Relaxed structures from a DFT study of Rh on Zn's site in ZnS (F-43m)

They can include metastable forms and reference structures, such as a clean host or a free molecule. Learned potentials proposed many of the starting structures, and made any amorphous part.

A periodic cell (RhS64Zn63, charge +2, atomic moments summing to 0.8 μB), relaxed in r2SCAN:
128
Lattice="-10.7802 0 10.7802 0 10.7802 10.7802 -10.7802 10.7802 0" pbc="T T T"
Zn -2.742 2.712 0.032
Zn -5.393 5.392 0.008
Zn -8.052 8.076 0.054
Zn -2.735 0.066 2.733
Zn -5.404 2.709 2.701
Zn -0.04 2.713 2.741
Zn -8.079 5.387 2.701
Zn -2.697 5.382 2.697
Zn -10.727 8.076 2.732
Zn -5.371 8.061 2.703
Zn -8.011 10.715 2.772
S -4.041 4.035 4.042
S -6.737 6.731 4.045
S -9.427 9.43 4.071
S -12.123 12.118 4.062
Zn -5.391 0.022 5.39
Zn -8.08 2.71 5.377
Zn -2.701 2.708 5.405
Zn -10.774 5.392 5.388
Zn -5.39 5.386 5.39
Zn -0.01 5.393 5.392
Zn -13.47 8.091 5.4
Zn -8.079 8.061 5.413
Zn -2.703 8.063 5.37
Zn -10.777 10.779 5.428
Zn -5.391 10.759 5.391
Zn -8.085 13.475 5.404
S -6.739 4.036 6.74
S -9.439 6.723 6.747
S -4.044 6.732 6.738
S -12.129 9.427 6.746
S -6.74 9.424 6.741
S -14.822 12.126 6.739
S -9.43 12.132 6.746
S -12.124 14.826 6.74
Zn -8.05 0.067 8.046
Zn -10.752 2.713 8.039
Zn -0.055 8.076 8.05
Zn -2.772 10.72 8.009
Zn -5.378 2.709 8.079
Zn -13.475 5.401 8.086
Zn -8.086 5.382 8.085
Zn -2.701 5.387 8.079
Zn -16.161 8.091 8.091
Zn -10.779 8.083 8.092
Zn -5.41 8.063 8.079
Zn -13.471 10.785 8.09
Zn -8.088 10.776 8.088
Zn -10.782 13.478 8.092
Zn -5.406 13.476 8.084
Zn -8.091 16.17 8.09
S -9.443 4.013 9.441
S -12.126 6.728 9.435
S -6.746 6.723 9.438
S -14.815 9.427 9.433
S -9.434 9.429 9.433
S -4.068 9.432 9.428
S -17.501 12.12 9.438
S -12.127 12.128 9.434
S -6.746 12.132 9.43
S -14.822 14.826 9.437
S -9.434 14.829 9.434
S -12.126 17.524 9.436
Zn -8.046 2.708 10.744
Zn -2.729 8.079 10.727
Rh -10.782 0.051 10.781
Zn -10.782 5.395 10.78
Zn -5.389 5.392 10.772
Zn -13.469 8.083 10.783
Zn -8.093 8.084 10.777
Zn -16.134 10.779 10.784
Zn -10.781 10.78 10.78
Zn -5.428 10.78 10.776
Zn -13.47 13.477 10.778
Zn -8.091 13.478 10.782
Zn -10.781 16.162 10.781
S -12.122 4.014 12.119
S -14.815 6.722 12.124
S -9.436 6.728 12.125
S -17.492 9.43 12.135
S -12.128 9.429 12.127
S -6.747 9.428 12.128
S -14.816 12.132 12.131
S -9.434 12.129 12.126
S -4.06 12.12 12.122
S -17.525 14.813 12.132
S -12.127 14.828 12.127
S -6.739 14.826 12.125
S -14.81 17.537 12.124
S -9.435 17.523 12.127
S -12.079 20.279 12.087
S -20.194 12.046 12.154
Zn -8.089 5.4 13.473
Zn -10.784 8.083 13.468
Zn -5.402 8.092 13.469
Zn -13.473 10.775 13.473
Zn -8.091 10.786 13.47
Zn -16.158 13.475 13.475
Zn -10.779 13.477 13.47
Zn -13.47 16.171 13.47
S -12.124 6.723 14.815
S -14.821 9.424 14.821
S -9.434 9.428 14.814
S -17.507 12.136 14.835
S -12.131 12.132 14.815
S -6.739 12.127 14.822
S -20.209 14.814 14.82
S -14.822 14.834 14.819
S -9.437 14.826 14.821
S -17.518 17.521 14.822
S -12.125 17.535 14.81
S -14.816 20.214 14.815
Zn -10.785 10.78 16.133
Zn -8.092 8.091 16.158
Zn -13.478 13.477 16.155
Zn -16.171 16.176 16.169
S -12.135 9.432 17.492
S -14.837 12.138 17.504
S -9.44 12.122 17.5
S -17.521 14.834 17.519
S -12.137 14.816 17.519
S -20.217 17.536 17.532
S -14.825 17.522 17.517
S -17.527 20.214 17.526
S -12.155 12.055 20.186
S -14.822 14.816 20.205
S -17.532 17.535 20.216
S -20.258 20.278 20.261

A periodic cell (RhS27Zn26, charge -2, atomic moments summing to 0.9 μB), relaxed in r2SCAN with forces of up to 0.15 eV/Å left:
54
Lattice="-8.0852 0 8.0852 0 8.0852 8.0852 -8.0852 8.0852 0" pbc="T T T"
Zn -5.387 2.699 2.689
Zn -5.33 7.998 2.796
Zn -8.055 10.746 2.757
S -4.017 4.028 4.049
S -6.752 6.678 4.068
S -9.446 9.398 4.066
Zn -5.373 5.396 5.397
Zn -2.736 8.023 5.385
Zn -8.083 8.059 5.394
Zn -10.743 10.787 5.414
Zn -5.384 10.777 5.409
Zn -7.98 2.516 5.562
S -6.731 4.105 6.719
S -9.441 6.701 6.749
S -12.082 9.393 6.695
S -4.035 6.68 6.77
S -6.739 9.401 6.761
S -9.42 12.137 6.764
Rh -7.771 0.735 7.855
Zn -5.667 2.413 7.912
Zn -8.083 5.378 8.101
Zn -10.784 8.08 8.092
Zn -5.374 8.055 8.097
Zn -2.708 10.744 8.082
Zn -8.084 10.786 8.1
Zn -10.773 13.454 8.22
S -9.405 3.983 9.441
S -9.43 9.412 9.446
S -12.184 12.014 9.37
S -6.736 12.128 9.443
S -9.397 14.821 9.412
S -12.097 6.702 9.455
S -6.728 6.705 9.46
S -4.046 9.402 9.461
S -14.655 9.45 9.721
Zn -10.731 16.085 10.744
Zn -10.735 5.352 10.772
Zn -8.079 8.081 10.8
Zn -10.816 10.799 10.791
Zn -13.436 13.379 10.758
Zn -8.185 13.47 10.774
S -9.423 6.706 12.136
S -6.684 9.395 12.11
S -12.099 14.745 12.113
S -12.124 9.409 12.173
S -9.389 12.036 12.161
S -14.828 12.151 12.2
Zn -10.755 13.39 13.463
Zn -13.446 16.095 13.468
Zn -16.114 13.561 13.581
S -9.619 9.456 14.704
S -12.163 12.139 14.862
S -14.841 14.958 14.883
Zn -13.543 13.553 16.148

A periodic cell (RhS27Zn26, charge -2, atomic moments summing to 0.9 μB), relaxed in r2SCAN with forces of up to 0.15 eV/Å left:
54
Lattice="-8.0852 0 8.0852 0 8.0852 8.0852 -8.0852 8.0852 0" pbc="T T T"
S -4.041 4.028 4.043
S -6.733 6.712 4.041
S -9.434 9.42 4.037
Zn -5.4 5.383 5.402
Zn -8.078 8.081 5.369
Zn -10.781 10.763 5.392
S -6.737 4.025 6.742
S -9.43 6.733 6.74
S -4.036 6.713 6.735
S -12.137 9.419 6.738
S -6.732 9.42 6.736
S -9.438 12.109 6.733
Rh -8.085 0.251 8.085
Zn -8.085 5.374 8.085
Zn -10.803 8.08 8.092
Zn -5.366 8.081 8.079
Zn -13.501 10.756 8.128
Zn -8.086 10.788 8.085
Zn -10.728 13.511 8.132
S -9.43 4.025 9.432
S -12.132 6.713 9.436
S -6.738 6.734 9.431
S -9.436 9.42 9.437
S -4.031 9.42 9.434
S -12.113 12.141 9.43
S -6.731 12.108 9.438
S -9.371 14.842 9.38
S -14.732 9.479 9.531
Zn -8.13 13.507 10.732
Zn -10.725 16.113 10.726
Zn -10.77 5.384 10.768
Zn -13.478 8.101 10.78
Zn -8.092 8.081 10.801
Zn -16.132 10.759 10.759
Zn -10.793 10.793 10.793
Zn -5.389 10.764 10.778
Zn -13.467 13.468 10.787
S -9.436 6.713 12.131
S -12.127 9.433 12.128
S -6.735 9.42 12.135
S -14.822 12.141 12.142
S -9.431 12.139 12.114
S -12.126 14.828 12.129
Zn -10.777 8.105 13.477
Zn -13.462 10.793 13.462
Zn -8.124 10.759 13.498
Zn -16.126 13.508 13.523
Zn -10.788 13.464 13.468
Zn -13.532 16.113 13.529
S -9.519 9.48 14.73
S -12.141 12.139 14.826
S -14.881 14.841 14.877
Zn -10.753 10.757 16.127
Zn -13.527 13.509 16.123

A periodic cell (RhS27Zn26, charge +3), relaxed in HSE06:
54
Lattice="-8.0852 0 8.0852 0 8.0852 8.0852 -8.0852 8.0852 0" pbc="T T T"
Zn -2.762 2.751 0.098
Zn -5.326 5.321 0.074
Zn -5.397 2.714 2.69
Zn -0.11 2.752 2.744
Zn -2.714 5.391 2.697
Zn -5.338 7.997 2.748
Zn -2.778 0.093 2.758
Zn -8.017 5.322 2.759
S -4.053 4.041 4.033
S -6.758 6.741 4.046
S -9.437 9.418 4.054
Zn -5.327 0.094 5.309
Zn -7.991 2.751 5.325
Zn -0.092 5.322 5.31
Zn -2.764 7.991 5.323
Zn -2.709 2.715 5.375
Zn -10.764 5.396 5.407
Zn -5.391 5.391 5.37
Zn -8.095 8.084 5.417
Zn -5.416 10.749 5.399
S -6.754 4.059 6.737
S -9.441 6.733 6.729
S -4.07 6.742 6.742
S -12.115 9.418 6.734
S -6.753 9.426 6.732
S -9.43 12.113 6.74
Zn -5.342 2.753 7.972
Zn -2.779 5.322 7.99
Zn -8.096 5.428 8.076
Zn -10.754 8.084 8.077
Zn -5.44 8.086 8.077
Zn -8.094 10.75 8.078
Rh -8.086 16.083 8.085
S -14.931 9.347 9.319
S -9.433 4.058 9.419
S -12.122 6.741 9.415
S -6.747 6.731 9.425
S -9.439 9.427 9.42
S -4.074 9.417 9.42
S -12.143 12.105 9.44
S -6.758 12.117 9.415
S -9.415 14.868 9.387
Zn -5.425 5.397 10.746
Zn -8.095 8.086 10.733
Zn -10.772 10.749 10.756
S -9.428 6.742 12.105
S -12.134 9.438 12.123
S -6.752 9.417 12.1
S -14.816 12.105 12.114
S -9.459 12.103 12.129
S -12.137 14.788 12.12
S -12.128 12.103 14.799
S -14.862 14.867 14.848
S -9.333 9.331 14.931

A periodic cell (RhS27Zn26, charge +2, net moment 1 μB), relaxed in HSE06:
54
Lattice="-8.0852 0 8.0852 0 8.0852 8.0852 -8.0852 8.0852 0" pbc="T T T"
Zn -2.743 2.718 0.038
Zn -5.355 5.375 0.066
Zn -2.738 0.083 2.74
Zn -5.395 2.713 2.697
Zn -0.043 2.719 2.745
Zn -8.027 5.373 2.741
Zn -2.689 5.352 2.693
Zn -5.313 8.001 2.779
S -4.044 4.028 4.05
S -6.734 6.728 4.078
S -9.424 9.423 4.068
Zn -8.056 2.717 5.349
Zn -2.774 8.009 5.316
Zn -5.354 0.086 5.354
Zn -2.693 2.713 5.398
Zn -10.767 5.408 5.41
Zn -5.399 5.353 5.404
Zn -0.064 5.376 5.356
Zn -8.083 8.081 5.425
Zn -5.409 10.772 5.411
S -4.071 6.73 6.738
S -6.743 9.431 6.747
S -6.757 4.007 6.758
S -9.429 6.73 6.751
S -12.109 9.425 6.752
S -9.424 12.134 6.754
Zn -2.733 5.378 8.029
Rh -8.086 0.06 8.089
Zn -5.352 2.714 8.05
Zn -8.088 5.396 8.088
Zn -10.754 8.084 8.095
Zn -5.421 8.082 8.085
Zn -8.086 10.771 8.089
S -9.419 4.008 9.42
S -12.098 6.727 9.443
S -6.748 6.73 9.43
S -9.43 9.434 9.432
S -4.064 9.425 9.428
S -12.123 12.133 9.446
S -6.749 12.132 9.43
S -9.362 14.905 9.375
S -14.807 9.319 9.461
Zn -5.41 5.409 10.766
Zn -8.093 8.085 10.754
Zn -10.768 10.77 10.768
S -9.439 6.73 12.103
S -6.75 9.427 12.112
S -12.133 9.46 12.131
S -14.813 12.136 12.139
S -9.449 12.135 12.123
S -12.132 14.819 12.134
S -9.459 9.336 14.802
S -12.139 12.137 14.815
S -14.888 14.903 14.898

A periodic cell (RhS27Zn26, charge +1, net moment 2 μB), relaxed in HSE06:
54
Lattice="-8.0852 0 8.0852 0 8.0852 8.0852 -8.0852 8.0852 0" pbc="T T T"
Rh -8.076 8.074 0.006
Zn -5.373 5.358 0.053
Zn -2.686 0.029 2.689
Zn -5.371 2.671 2.709
Zn -0.024 2.741 2.716
Zn -8.026 5.355 2.72
Zn -2.707 5.398 2.699
Zn -5.376 8.088 2.713
S -4.042 4.034 4.043
S -6.73 6.741 4.043
S -9.419 9.422 4.035
Zn -5.4 0.027 5.395
Zn -8.064 2.737 5.372
Zn -2.716 2.671 5.376
Zn -10.77 5.408 5.4
Zn -5.38 5.398 5.385
Zn -0.061 5.356 5.365
Zn -8.079 8.088 5.397
Zn -5.394 10.78 5.396
S -6.737 4.058 6.739
S -9.432 6.746 6.74
S -4.035 6.742 6.734
S -6.733 9.429 6.736
S -9.443 12.084 6.728
S -12.143 9.42 6.754
Zn -2.711 5.361 8.03
Zn -10.79 2.733 8.101
Zn -5.378 2.736 8.067
Zn -8.086 5.413 8.085
Zn -10.777 8.087 8.091
Zn -5.394 8.087 8.078
Zn -8.086 10.76 8.085
S -9.433 4.058 9.432
S -12.136 6.743 9.437
S -6.737 6.745 9.431
S -14.827 9.449 9.442
S -9.436 9.428 9.435
S -4.027 9.421 9.418
S -12.117 12.143 9.44
S -6.727 12.084 9.443
S -9.363 14.795 9.377
Zn -5.399 5.409 10.77
Zn -8.092 8.087 10.773
Zn -10.775 10.78 10.775
S -9.44 6.74 12.127
S -12.125 9.448 12.13
S -6.751 9.422 12.136
S -14.814 12.143 12.138
S -9.44 12.142 12.12
S -12.126 14.832 12.128
Zn -10.789 8.089 13.462
S -9.422 9.443 14.822
S -12.135 12.141 14.817
S -14.889 14.791 14.878

A periodic cell (RhS27Zn26, net moment 3 μB), relaxed in HSE06:
54
Lattice="-8.0852 0 8.0852 0 8.0852 8.0852 -8.0852 8.0852 0" pbc="T T T"
Zn -2.702 0.009 2.702
Zn -5.389 2.701 2.696
Zn -8.083 5.385 2.706
S -4.042 4.043 4.044
S -6.737 6.737 4.042
S -9.432 9.432 4.043
Zn -5.383 0.009 5.383
Zn -8.084 2.703 5.389
Zn -2.695 2.701 5.389
Zn -10.777 5.396 5.393
Zn -5.391 5.397 5.39
Zn -8.085 8.091 5.389
Zn -5.391 10.783 5.391
S -6.736 4.042 6.738
S -9.43 6.739 6.74
S -4.041 6.736 6.738
S -12.127 9.432 6.738
S -6.739 9.431 6.741
S -9.433 12.127 6.737
Zn -10.781 2.703 8.086
Zn -5.388 2.703 8.083
Zn -13.464 5.386 8.088
Zn -8.085 5.395 8.085
Zn -2.704 5.387 8.082
Zn -10.781 8.091 8.085
Zn -5.389 8.091 8.085
Zn -8.085 10.788 8.085
Rh -8.082 16.151 8.087
S -9.432 4.042 9.434
S -12.128 6.737 9.434
S -6.738 6.739 9.432
S -9.43 9.431 9.431
S -4.042 9.432 9.434
S -12.129 12.124 9.436
S -6.736 12.127 9.434
S -14.803 9.45 9.453
S -9.459 14.794 9.461
Zn -8.087 2.704 10.783
Zn -10.78 5.396 10.78
Zn -5.393 5.397 10.777
Zn -13.468 8.092 10.787
Zn -8.085 8.091 10.781
Zn -10.779 10.783 10.779
S -9.432 6.737 12.129
S -12.126 9.438 12.129
S -6.737 9.432 12.129
S -14.818 12.125 12.126
S -9.436 12.123 12.132
S -12.127 14.819 12.129
Zn -8.088 5.387 13.465
Zn -10.785 8.091 13.471
S -9.449 9.449 14.806
S -12.124 12.123 14.82
S -14.794 14.793 14.796

A periodic cell (RhS27Zn26, charge -1, net moment 2 μB), relaxed in HSE06:
54
Lattice="-8.0852 0 8.0852 0 8.0852 8.0852 -8.0852 8.0852 0" pbc="T T T"
Zn -2.673 5.347 2.676
Zn -5.346 8.045 2.741
S -4.04 4.021 4.043
S -9.431 9.421 4.047
S -6.73 6.703 4.061
Zn -2.741 8.046 5.344
Zn -5.408 5.346 5.412
Zn -8.078 8.079 5.384
Zn -10.771 10.775 5.401
S -9.425 6.725 6.744
S -4.056 6.704 6.734
S -12.124 9.42 6.741
S -6.738 9.428 6.741
S -9.431 12.136 6.739
S -6.747 3.984 6.752
Rh -8.092 0.288 8.079
Zn -8.086 5.359 8.086
Zn -10.785 8.078 8.092
Zn -5.382 8.08 8.08
Zn -13.464 10.753 8.134
Zn -8.085 10.799 8.086
Zn -10.735 13.526 8.117
S -9.419 3.982 9.424
S -12.111 6.704 9.44
S -6.743 6.725 9.426
S -9.429 9.428 9.432
S -4.043 9.423 9.433
S -12.108 12.149 9.43
S -6.736 12.135 9.435
S -9.388 14.879 9.393
S -14.693 9.435 9.563
Zn -8.114 13.526 10.737
Zn -8.091 8.079 10.786
Zn -16.122 10.753 10.793
Zn -10.783 10.794 10.783
Zn -5.398 10.775 10.772
Zn -13.468 13.477 10.787
Zn -10.75 16.142 10.751
S -9.436 6.705 12.114
S -12.128 9.443 12.127
S -6.739 9.421 12.126
S -14.824 12.149 12.148
S -9.43 12.15 12.107
S -12.127 14.835 12.129
Zn -13.473 10.793 13.472
Zn -8.129 10.76 13.46
Zn -16.139 13.526 13.52
Zn -10.787 13.476 13.468
Zn -13.505 16.143 13.505
S -9.57 9.452 14.682
S -12.149 12.151 14.826
S -14.864 14.88 14.866
Zn -10.794 10.759 16.124
Zn -13.52 13.527 16.141

A periodic cell (RhS27Zn26, charge -2, net moment 1 μB), relaxed in HSE06:
54
Lattice="-8.0852 0 8.0852 0 8.0852 8.0852 -8.0852 8.0852 0" pbc="T T T"
Zn -0.417 2.116 2.062
Zn -5.404 2.712 2.711
Zn -8.116 5.465 2.663
Zn -5.239 8.011 2.788
S -9.475 9.395 4.04
S -4.033 4.045 4.066
S -6.705 6.716 4.071
Zn -5.391 5.371 5.441
Zn -8.069 8.11 5.363
Zn -10.724 10.807 5.394
Zn -13.503 8.048 5.456
S -9.405 6.736 6.731
S -12.071 9.431 6.718
S -6.731 9.447 6.732
S -9.399 12.165 6.742
S -6.714 3.997 6.778
S -4.031 6.727 6.761
Zn -8.068 5.379 8.095
Zn -10.761 8.087 8.094
Zn -5.386 8.101 8.086
Zn -13.379 10.77 8.122
Zn -8.071 10.814 8.085
Zn -10.677 13.565 8.14
Rh -8.052 0.484 8.336
S -9.488 4.078 9.387
S -12.066 6.69 9.436
S -6.727 6.737 9.44
S -9.411 9.439 9.444
S -12.054 12.187 9.443
S -6.729 12.157 9.445
S -9.369 14.938 9.426
S -4.062 9.445 9.451
S -14.451 9.49 9.648
Zn -10.731 5.388 10.818
Zn -8.075 8.084 10.808
Zn -10.769 10.806 10.804
Zn -13.526 13.4 10.83
Zn -10.81 16.109 10.777
S -14.933 12.076 12.052
S -9.403 12.152 12.146
S -12.171 14.801 12.138
S -9.403 6.73 12.166
S -6.732 9.437 12.158
S -12.063 9.451 12.191
Zn -13.536 10.854 13.384
Zn -10.742 8.096 13.517
Zn -8.13 10.742 13.536
Zn -16.013 13.505 13.495
Zn -10.795 13.482 13.479
S -9.509 9.452 14.84
S -12.197 12.166 14.797
S -14.885 14.929 14.903
Zn -10.839 10.809 16.109
Zn -13.53 13.569 16.127

A periodic cell (RhS27Zn26, charge -3), relaxed in HSE06:
54
Lattice="-8.0852 0 8.0852 0 8.0852 8.0852 -8.0852 8.0852 0" pbc="T T T"
Zn -0.394 2.102 2.05
Zn -5.379 2.716 2.706
Zn -8.121 5.472 2.666
Zn -5.224 7.963 2.861
S -4.016 4.061 4.069
S -6.712 6.691 4.109
S -9.48 9.421 4.054
Zn -8.072 8.122 5.361
Zn -10.739 10.822 5.431
Zn -5.335 5.408 5.468
S -6.756 4.098 6.708
S -9.437 6.767 6.732
S -12.118 9.422 6.69
S -6.725 9.451 6.739
S -3.981 6.749 6.79
S -9.402 12.187 6.766
Zn -6.033 2.103 7.699
Zn -13.504 5.476 8.05
Zn -8.082 5.409 8.089
Zn -10.808 8.122 8.096
Zn -5.372 8.101 8.091
Zn -8.081 10.815 8.09
Rh -7.859 0.584 8.312
Zn -10.704 13.538 8.258
S -12.144 12.126 9.347
S -9.465 4.098 9.411
S -6.727 6.748 9.442
S -9.431 9.449 9.445
S -4.03 9.452 9.445
S -6.72 12.155 9.448
S -9.32 14.963 9.423
S -12.06 6.692 9.46
S -14.38 9.555 9.882
Zn -10.869 10.849 10.743
Zn -10.702 5.407 10.835
Zn -8.078 8.101 10.799
Zn -13.49 13.335 10.765
Zn -10.775 16.101 10.777
S -6.724 9.452 12.14
S -14.907 12.125 12.111
S -9.442 12.154 12.097
S -12.161 14.776 12.094
S -9.382 6.75 12.188
S -12.013 9.445 12.24
Zn -13.51 10.848 13.386
Zn -8.148 10.797 13.494
Zn -15.996 13.54 13.548
Zn -10.791 13.485 13.465
Zn -13.479 16.1 13.481
Zn -10.671 8.14 13.585
S -12.16 12.155 14.814
S -9.378 9.459 14.877
S -14.835 14.964 14.934
Zn -10.763 10.797 16.104

A periodic cell (RhS27Zn26, charge +3), relaxed in DD-RSH-CAM with forces of up to 0.15 eV/Å left:
54
Lattice="-8.0852 0 8.0852 0 8.0852 8.0852 -8.0852 8.0852 0" pbc="T T T"
Zn -2.764 2.752 0.1
Zn -5.321 5.317 0.078
Zn -5.398 2.714 2.69
Zn -0.112 2.753 2.746
Zn -2.713 5.39 2.696
Zn -5.337 7.997 2.749
Zn -2.782 0.099 2.761
Zn -8.013 5.317 2.764
S -4.052 4.041 4.034
S -6.759 6.745 4.048
S -9.435 9.417 4.056
Zn -5.324 0.099 5.306
Zn -7.99 2.752 5.324
Zn -0.095 5.318 5.305
Zn -2.764 7.991 5.323
Zn -2.707 2.714 5.377
Zn -10.764 5.395 5.407
Zn -5.393 5.39 5.371
Zn -8.095 8.084 5.419
Zn -5.415 10.747 5.399
S -6.756 4.061 6.739
S -9.442 6.734 6.729
S -4.072 6.745 6.741
S -12.112 9.418 6.735
S -6.752 9.427 6.732
S -9.429 12.114 6.742
Zn -5.339 2.754 7.97
Zn -2.783 5.318 7.986
Zn -8.096 5.43 8.076
Zn -10.751 8.084 8.077
Zn -5.441 8.085 8.076
Zn -8.094 10.747 8.077
Rh -8.086 16.084 8.085
S -14.937 9.338 9.313
S -9.432 4.061 9.416
S -12.12 6.744 9.414
S -6.747 6.732 9.425
S -9.439 9.428 9.42
S -4.078 9.417 9.418
S -12.143 12.106 9.444
S -6.76 12.117 9.412
S -9.405 14.873 9.379
Zn -5.426 5.396 10.745
Zn -8.095 8.085 10.731
Zn -10.773 10.748 10.757
S -9.428 6.745 12.103
S -12.134 9.439 12.123
S -6.754 9.417 12.097
S -14.811 12.105 12.114
S -9.462 12.104 12.129
S -12.137 14.784 12.12
S -12.128 12.103 14.796
S -9.325 9.323 14.938
S -14.871 14.873 14.857

A periodic cell (RhS27Zn26, charge +2, net moment 1 μB), relaxed in DD-RSH-CAM:
54
Lattice="-8.0852 0 8.0852 0 8.0852 8.0852 -8.0852 8.0852 0" pbc="T T T"
Zn -2.744 2.716 0.033
Zn -5.355 5.374 0.07
Zn -2.738 0.086 2.74
Zn -5.394 2.711 2.697
Zn -0.04 2.716 2.746
Zn -2.685 5.345 2.69
Zn -8.023 5.373 2.741
Zn -5.304 7.992 2.788
S -4.044 4.029 4.05
S -6.734 6.727 4.084
S -9.423 9.423 4.07
Zn -8.06 2.715 5.347
Zn -2.783 8.002 5.307
Zn -5.354 0.09 5.354
Zn -2.692 2.712 5.398
Zn -5.402 5.346 5.408
Zn -10.767 5.408 5.41
Zn -0.067 5.376 5.356
Zn -8.083 8.081 5.428
Zn -5.411 10.774 5.412
S -4.076 6.73 6.738
S -6.743 9.432 6.747
S -6.761 4.002 6.761
S -9.429 6.73 6.751
S -12.107 9.426 6.753
S -9.423 12.133 6.755
Zn -2.732 5.378 8.026
Rh -8.087 0.08 8.089
Zn -5.351 2.711 8.054
Zn -8.088 5.394 8.089
Zn -10.752 8.083 8.094
Zn -5.423 8.082 8.086
Zn -8.086 10.769 8.09
S -9.416 4.003 9.416
S -12.093 6.726 9.443
S -6.748 6.73 9.43
S -9.43 9.435 9.431
S -4.065 9.425 9.426
S -12.122 12.137 9.447
S -6.75 12.131 9.43
S -9.347 14.917 9.362
S -14.802 9.306 9.467
Zn -5.409 5.409 10.766
Zn -8.092 8.084 10.753
Zn -10.766 10.772 10.766
S -9.439 6.73 12.099
S -6.752 9.427 12.11
S -12.134 9.467 12.13
S -14.813 12.14 12.141
S -9.45 12.139 12.121
S -12.132 14.82 12.133
S -9.466 9.326 14.795
S -12.142 12.142 14.814
S -14.901 14.915 14.912

A periodic cell (RhS27Zn26, charge +1, net moment 2 μB), relaxed in DD-RSH-CAM:
54
Lattice="-8.0852 0 8.0852 0 8.0852 8.0852 -8.0852 8.0852 0" pbc="T T T"
Rh -8.076 8.069 0.006
Zn -5.371 5.354 0.057
Zn -2.684 0.03 2.687
Zn -5.369 2.666 2.711
Zn -8.02 5.351 2.723
Zn -2.708 5.397 2.699
S -4.042 4.034 4.043
S -6.729 6.743 4.044
S -9.417 9.423 4.035
Zn -5.402 0.028 5.396
Zn -8.066 2.738 5.372
Zn -2.717 2.665 5.375
Zn -10.771 5.408 5.4
Zn -5.38 5.397 5.385
Zn -0.066 5.352 5.362
Zn -8.078 8.086 5.398
Zn -5.394 10.78 5.396
S -6.737 4.06 6.739
S -9.432 6.747 6.74
S -4.035 6.745 6.733
S -6.733 9.43 6.736
S -9.444 12.079 6.727
S -12.145 9.42 6.756
Zn -2.712 5.358 8.025
Zn -10.79 2.733 8.099
Zn -5.378 2.737 8.07
Zn -8.086 5.413 8.085
Zn -10.777 8.086 8.092
Zn -5.394 8.086 8.078
Zn -8.085 10.758 8.085
S -9.433 4.061 9.432
S -12.136 6.745 9.438
S -6.737 6.746 9.431
S -9.437 9.429 9.435
S -4.026 9.421 9.415
S -14.828 9.45 9.442
S -12.115 12.146 9.441
S -6.725 12.079 9.444
S -9.358 14.792 9.373
Zn -8.107 2.742 10.801
Zn -5.398 5.41 10.771
Zn -13.462 8.091 10.798
Zn -8.092 8.086 10.772
Zn -10.774 10.78 10.775
S -9.441 6.743 12.127
S -6.754 9.422 12.137
S -12.125 9.45 12.13
S -14.812 12.146 12.139
S -9.441 12.145 12.118
S -12.126 14.834 12.128
Zn -10.789 8.092 13.462
S -9.421 9.445 14.823
S -12.136 12.144 14.815
S -14.894 14.788 14.882

A periodic cell (RhS27Zn26, net moment 3 μB), relaxed in DD-RSH-CAM with forces of up to 0.16 eV/Å left:
54
Lattice="-8.0852 0 8.0852 0 8.0852 8.0852 -8.0852 8.0852 0" pbc="T T T"
Zn -2.697 0.007 2.699
Zn -5.392 2.699 2.693
Zn -8.082 5.389 2.705
S -4.042 4.04 4.043
S -6.736 6.739 4.046
S -9.433 9.435 4.042
Zn -5.386 0.006 5.386
Zn -8.085 2.7 5.39
Zn -2.694 2.7 5.393
Zn -10.781 5.392 5.389
Zn -5.389 5.395 5.391
Zn -8.088 8.091 5.39
S -6.737 4.042 6.736
S -9.433 6.734 6.737
S -4.042 6.741 6.738
S -12.13 9.433 6.738
S -6.734 9.433 6.735
S -9.429 12.13 6.74
Zn -10.779 2.7 8.086
Zn -5.39 2.703 8.083
Zn -13.466 5.388 8.089
Zn -8.085 5.394 8.086
Zn -2.705 5.388 8.081
Zn -10.78 8.092 8.083
Zn -5.39 8.092 8.087
Zn -8.085 10.783 8.084
Rh -8.082 16.155 8.089
S -9.433 4.042 9.434
S -12.126 6.739 9.433
S -6.735 6.736 9.436
S -9.434 9.434 9.435
S -4.039 9.432 9.435
S -12.129 12.124 9.432
S -6.739 12.13 9.432
S -14.803 9.449 9.451
S -9.455 14.795 9.454
Zn -8.087 2.701 10.779
Zn -10.78 5.396 10.78
Zn -5.39 5.392 10.781
Zn -13.471 8.089 10.784
Zn -8.084 8.092 10.781
Zn -10.782 10.785 10.784
S -9.432 6.739 12.129
S -12.128 9.43 12.129
S -6.736 9.433 12.131
S -14.825 12.123 12.126
S -9.429 12.125 12.131
S -12.127 14.826 12.127
Zn -8.087 5.388 13.466
Zn -10.783 8.091 13.471
Zn -13.472 10.787 13.473
S -9.448 9.445 14.808
S -12.123 12.125 14.828
S -14.801 14.797 14.803

A periodic cell (RhS27Zn26, charge -1, net moment 2 μB), relaxed in DD-RSH-CAM:
54
Lattice="-8.0852 0 8.0852 0 8.0852 8.0852 -8.0852 8.0852 0" pbc="T T T"
Zn -2.675 5.344 2.678
Zn -5.345 8.032 2.739
S -4.044 4.019 4.047
S -9.427 9.423 4.043
S -6.735 6.702 4.064
Zn -2.739 8.034 5.343
Zn -5.409 5.348 5.413
Zn -8.082 8.078 5.388
Zn -10.77 10.773 5.399
S -6.744 3.98 6.747
S -9.429 6.716 6.745
S -4.058 6.704 6.739
S -12.13 9.427 6.74
S -6.734 9.436 6.735
S -9.433 12.133 6.738
Rh -8.093 0.295 8.078
Zn -8.081 5.355 8.085
Zn -10.786 8.081 8.087
Zn -5.386 8.08 8.081
Zn -13.466 10.754 8.136
Zn -8.084 10.798 8.086
Zn -10.729 13.528 8.114
S -9.421 3.986 9.423
S -12.104 6.7 9.434
S -6.74 6.721 9.433
S -9.435 9.434 9.435
S -4.04 9.42 9.433
S -6.735 12.135 9.436
S -12.104 12.151 9.418
S -9.39 14.877 9.393
S -14.687 9.441 9.571
Zn -8.112 13.529 10.732
Zn -8.088 8.084 10.786
Zn -16.123 10.756 10.79
Zn -10.786 10.8 10.787
Zn -5.397 10.773 10.771
Zn -13.465 13.468 10.79
Zn -10.747 16.14 10.75
S -9.43 6.702 12.109
S -12.129 9.434 12.127
S -6.734 9.424 12.131
S -9.419 12.154 12.105
S -12.129 14.84 12.126
S -14.838 12.152 12.15
Zn -13.467 10.801 13.469
Zn -8.129 10.759 13.459
Zn -16.142 13.528 13.526
Zn -10.792 13.471 13.463
Zn -13.505 16.139 13.508
S -9.579 9.46 14.676
S -12.149 12.155 14.839
S -14.863 14.877 14.866
Zn -10.794 10.759 16.127
Zn -13.524 13.529 16.144
